Q: What does DFT (r2SCAN) give for Zn8PtTe7 [F-43m, No. 216]?
A: The K_0 is 52 GPa.

Q: What does r2SCAN+rVV10 give for TlO(OH) [Cmc21]?
A: The K_0 is 71 GPa.

Task: estimate the r2SCAN+rVV10 result for Cs2TlYI6 [P21/c, No. 14].
Answer: K_0 13 GPa

Q: What does r2SCAN+rVV10 give for Sc2TeSe2 [R-3m, No. 166]?
A: The K_0 is 34 GPa.

Task: estimate the DFT (r2SCAN) result for TiCu2Si2 [I4/mmm].
Answer: K_0 151 GPa

Q: What does r2SCAN+rVV10 give for RbIr4In6 [P-6m2]?
A: The K_0 is 111 GPa.

Task: estimate the DFT (r2SCAN) result for ErCo3Si2 [Imma].
Answer: K_0 188 GPa

Q: What does DFT (r2SCAN) give for Pt14PTe13 [R3, No. 146]?
A: The K_0 is 50 GPa.

Q: What does DFT (r2SCAN) give for cubic perovskite RbNbO3?
A: The K_0 is 191 GPa.

Q: What does DFT (r2SCAN) give for MgWO4 [P-1, No. 2]?
A: The K_0 is 60 GPa.
In experiments on MgWO4 (wolframite, P2/c), the bulk modulus is 160 GPa (powder, high-pressure x-ray diffraction).

Task: estimate the DFT (r2SCAN) result for As2S9 [R32, No. 155].
Answer: K_0 4 GPa

Q: What does DFT (r2SCAN) give for KSrPO4 [Pnma]?
A: The K_0 is 69 GPa.
When it is measured, the bulk modulus is 60 GPa (orthorhombic, high-pressure powder XRD).